Computed values

When AlIn2As3 (space group I-4m2, tetragonal) is calculated with r2SCAN meta-GGA, the density ρ is 5.04 g/cm³, the energy above the convex hull of competing phases is 15 meV per atom and the cohesive energy of the solid is 3.29 eV per atom.
When La2ScGe2 (space group P4/mbm) (no spin) is calculated with r2SCAN meta-GGA, the E_form is -0.9 eV per atom.
As measured, Mn3GaN (Pm-3m) has a volume of 11.85 Å³/atom (diffraction). When Mn3GaN (manganese gallium nitride) (space group R-3m, rhombohedral) is calculated with revTPSS, the mean atomic volume is 11 Å³ per atom.
We ran GGA-PBEsol on Ni5Ge2 (space group P6_3cm, hexagonal) and found that its E_form is -0.3 eV per atom.